(11-20) WC-type tantalum arsenide surface, 6.8 Å thick layer
functional: PBEsol
γ_surf: 2.21 J/m²

(100) Pt4GeSi surface (C2/m), 10.0 Å thick layer
functional: PBEsol
mean distance to the closest neighbouring atom: 2.410 angstrom
extent of the slab's atomic coordinates along the surface normal: 7.760 angstrom
minimum atomic pair distance r_min: 2.341 angstrom

ZnSnBi2 (R3m)
functional: PET-OMat-S (machine-learned potential)
formation energy from the elements: 0.11 eV/atom

TaNbC2 (P4/mmm), neutral tantalum vacancy defect (VTa), pure-element reservoirs, 32-atom supercell
functional: RPBE
remark: doubtful: it includes the strain energy of another functional's geometry
formation energy: 4.10 eV

cubic rhenium trioxide (Pm-3m), vanadium incorporated on the rhenium sublattice, 1 in every 8 substituted
functional: vdW-DF-C09
remark: doubtful: it includes the strain energy of another functional's geometry
substitution energy: -1.78 eV

CaAl2Si2 (P-3m1)
functional: PBEsol
a-axis lattice constant: 4.133 angstrom
unit-cell edge length c: 6.994 angstrom
mass density: 2.410 g/cc
mean distance to the closest neighbouring atom: 2.604 angstrom
minimum atomic pair distance r_min: 2.503 angstrom
expt.: a = 4.13, c = 7.145 Å (diffraction)

SrLi3 (Fm-3m)
functional: PBE
electronic density of states near the Fermi level (within about 0.4 eV): 0.753 states/eV per atom
orientation-averaged ρλ product: 12.99 10⁻¹⁶ Ω m²

(110) Li2AgSn surface (Fm-3m), 9.2 Å thick layer
functional: PET-OMat-S (machine-learned potential)
γ_surf: 0.54 J/m²

TiSnSSe3 (P3m1), neutral selenium-on-sulfur antisite (SeS), pure-element reservoirs, 24-atom supercell
functional: LDA
remark: doubtful: it includes the strain energy of another functional's geometry
formation energy: 0.39 eV

Si4SnGe3 (Pm)
functional: GFN1-xTB (tight binding)
E_mix (ref. SiGe and SiSn, both Pm): -45.77 meV/atom

(0001) β-silicon nitride surface (P63/m), 5.9 Å thick layer
functional: CHGNet 0.3.0+D3(BJ) (machine-learned potential)
γ_surf: 2.60 J/m²
expt.: Si3N4 (phase not stated): mean surface energy = 1.8 J/m² (powder, clean, not oxidised)

(11-20) LuGaO3 surface (R3c), 10.8 Å thick layer
functional: r²SCAN
γ_surf: 1.36 J/m²

NbMoSSe3 (P3m1), neutral molybdenum-on-niobium antisite (MoNb), pure-element reservoirs, 24-atom supercell
functional: rev-vdW-DF2
formation energy: 0.46 eV

InGa3Al4 (Pm)
functional: PET-OMat-S (machine-learned potential)
maximum zone-centre vibrational frequency of the computational cell: 252.1 cm^-1

Na4H3F (P4/mmm)
functional: HSE06@PBE
calculated band gap: 5.06 eV

(11-20) Ga2Al2N3P surface (P3m1), 6.6 Å thick layer
functional: LDA
ionization energy: 5.26 eV

Cu2InGaO4 (P-3m1), neutral interstitial lithium (Li_i), 32 atoms/cell
functional: PW91
calculated width of the largest electronic gap close to E_F: 0.210 eV
calculated energy gap between occupied and unoccupied states: 0.000 eV

(010) Mo3WSi8 surface (Immm), 11.8 Å thick layer
functional: r²SCAN
electronic density of states near the Fermi level (within about 0.2 eV): 0.271 states/eV per atom

InAlO3 (R3m), neutral Al interstitial, 35-atom cell, from the pure elements
functional: PBE
remark: doubtful
formation energy: 2.85 eV

Rb2MoAgCl6 (Fm-3m), selenium incorporated on the chlorine sublattice (SeCl), 1 in every 18 substituted
functional: PBEsol
a-axis lattice constant: 10.14 angstrom
average distance from the dopant site to its 2 nearest neighbors: 2.466 angstrom
volume change per atom: 0.320 %

(010) Te2GeO6 surface (P21/c), 13.8 Å thick layer
functional: PW91
remark: doubtful: it includes the strain energy of another functional's geometry
γ_surf: 0.82 J/m²

rutile VO2 (P42/mnm)
functional: PBEsol
formation energy from the elements: -2.47 eV/atom
expt.: formation enthalpy = -713 kJ/mol (tetragonal)

boron nitride (BN), neutral boron vacancy defect (VB) in a sheet, 32 atoms/cell
functional: LDA
EA: 6.10 eV

arsenic triiodide (AsI3) (R-3)
functional: rev-vdW-DF2
remark: doubtful: it includes the strain energy of another functional's geometry
formation energy from the elements: -0.51 eV/atom
expt.: formation enthalpy = -57 kJ/mol, or -0.148 eV/atom (298 K)

gallium (Ga), (0001)-oriented film, ~12 Å thick, outermost Ga replaced by Al
functional: vdW-DF2
E_vac − E_F: 4.23 eV

calcium disilicide (CaSi2) (P4332), neutral calcium-on-silicon antisite (CaSi), 24 atoms/cell
functional: r²SCAN
calculated energy gap between occupied and unoccupied states: 0.178 eV

InGaAl4N6 (Cm)
functional: PET-OMAD-S+D3(BJ) (machine-learned potential)
K_0: 188 GPa

(11-20) Cu3Zn surface (R-3m), 7.6 Å thick layer
functional: MACE-MPA-0 (machine-learned potential)
γ_surf: 1.28 J/m²

(010) β-gallium(III) selenide surface, 18.0 Å thick layer
functional: PBE
mean distance to the closest neighbouring atom: 2.409 angstrom
extent of the slab's atomic coordinates along the surface normal: 16.33 angstrom
minimum atomic pair distance r_min: 2.343 angstrom

(010) Zn2HfSnO6 surface (P21/c), 8.0 Å thick layer
functional: PBEsol
mean distance to the closest neighbouring atom: 1.956 angstrom
extent of the slab's atomic coordinates along the surface normal: 7.595 angstrom
minimum atomic pair distance r_min: 1.886 angstrom

Au2Mg (I4/mmm)
functional: WC
electronic density of states near the Fermi level (within about 0.4 eV): 0.307 states/eV per atom

Ba2ZrSnO6 (Fm-3m)
functional: SCAN
formation energy from the elements: -3.12 eV/atom